compound	space group	case	functional	remark	result	experiment
O3SiV	R-3, rhombohedral	temperature: 300	HSE06 hybrid DFT	without scattering by spins	lattice thermal conductivity in its best direction at 300 K by the Boltzmann equation in HSE06 33.34 W/(m K); mean lattice thermal conductivity with one isotope of each element at 300 K by the Boltzmann equation in HSE06 32.86 W/(m K); lattice thermal conductivity along a at 300 K by the Boltzmann equation in HSE06 33.34 W/(m K); lattice thermal conductivity along b at 300 K by the Boltzmann equation in HSE06 33.34 W/(m K); lattice thermal conductivity along c at 300 K by the Boltzmann equation in HSE06 31.65 W/(m K)	-
Ag4BaTe3	P4/mmm, tetragonal	-	a photodiode's simulation (drift-diffusion, with HSE06's gap and carriers and r2SCAN+rVV10's spectrum)	-	photodiode bandwidth 5.332 GHz; bandwidth-efficiency product 5.33 GHz; saturation current density 759.9 A/cm²; quantum efficiency at 850 nm 100 %	-
K2HgSnTe4	I-42m	-	HSE06 hybrid DFT	-	calculated least direct gap 1.46 eV	-
Hf2ZrN	Immm	-	r2SCAN meta-GGA	-	net magnetic moment 0.00 μB per atom	-
FeH4Tm	Cmcm, orthorhombic	-	r2SCAN meta-GGA	4f moments left out	largest atomic moment 0.83 μB; magnetisation 0.25 T; size of the spin polarisation at Fermi level 100 %; lead of parallel spins over the best other order 9 meV per magnetic atom	-
In3Nb12Ta	Fm-3, cubic	-	r2SCAN meta-GGA	-	shear modulus 65 GPa; Young's modulus 172 GPa	-
Fe3SiZr2	P6_3/mmc, hexagonal	(21-30) face	r2SCAN meta-GGA	-	work function 3.86 eV	-
FeB-type HfSi	Pnma	-	r2SCAN meta-GGA	-	volume 16.9 Å³ per atom	volume 16.97 Å³/atom (diffraction)
CaF6Pt	R-3, rhombohedral	-	the Bethe-Salpeter equation for an X-ray absorption spectrum (on r2SCAN's bands)	-	cross-section at the first peak of the F K edge by the Bethe-Salpeter equation 1.96 Mb	-
BiO3Rb3	P2_13, cubic	-	HSE06 hybrid DFT	-	calculated band gap 4.25 eV	-
Au2Sc7Se2	Imm2, orthorhombic	-	r2SCAN meta-GGA	-	bulk modulus 85 GPa	-
Heusler Co2GaNb	-	-	r2SCAN meta-GGA	-	density 8.96 g/cm³; energy above competing phases -117 meV/atom; cohesive energy 5.03 eV/atom; states at Fermi level 0.20 per eV per atom	-
Na2Pt4Sb3	Cmce, orthorhombic	-	r2SCAN meta-GGA	-	volume 20.4 Å³ per atom	-
HgSnSe	Cmme	-	r2SCAN+rVV10, for the best-conducting or the mean polarisation	above a zero of ε1 at 0.89 eV that is too damped to count	energy of the lowest plasmon for the best-conducting or the mean polarisation 13.96 eV	-
Ho3S7Sc2	Cm, monoclinic	-	GGA-PBEsol	4f levels left out	calculated band gap 0.00 eV	-
CoSb3	Im-3, cubic	-	r2SCAN meta-GGA	-	formation energy -0.14 eV per atom	formation enthalpy -67 kJ/mol (skutterudite)
Li3VCl6	C2	-	r2SCAN meta-GGA	-	bulk modulus 20 GPa	-
K2SnP2S6	P-3	-	HSE06 hybrid DFT	-	calculated least direct gap 1.44 eV; calculated band gap with spin-orbit coupling 1.40 eV	-
alpha-Al2O3	-	-	Boltzmann equation in r2SCAN	-	share of the lattice thermal conductivity that is tunnelling between modes at 300 K by the Boltzmann equation in r2SCAN 1.71 %; ratio of the best direction's lattice thermal conductivity to the worst's at 300 K by the Boltzmann equation in r2SCAN 1.10; lattice thermal conductivity in its worst direction at 300 K by the Boltzmann equation in r2SCAN 34.67 W/(m K); mean width of the phonons, as a share of their frequency, in r2SCAN at 300 K 0.7 %; mean lattice thermal conductivity at 300 K by the Boltzmann equation in r2SCAN 35.85 W/(m K)	thermal conductivity 30 W/(m K) (sapphire (α), 300 K)
Y2CTe	P63/mmc	-	HSE06 hybrid DFT	-	volume 22.2 Å³ per atom	-
O4PtZn2	Imma, orthorhombic	(211) face	r2SCAN+rVV10	-	surface energy 1.64 J/m²	-
KDyCu6O8	Pm-3	-	r2SCAN+U	-	shear modulus 76 GPa; Young's modulus 197 GPa	-
O3ScY	P6_3cm, hexagonal	-	r2SCAN meta-GGA	-	shear modulus 76 GPa; Young's modulus 197 GPa	-
LiSi2N3	Cmc21	-	r2SCAN meta-GGA	-	electronic permittivity 4.02; lowest optical vibration 269 cm⁻¹; highest vibration at Γ, with the longitudinal shift 1224 cm⁻¹; polar coupling factor 1/ε∞ − 1/ε0 0.1302	-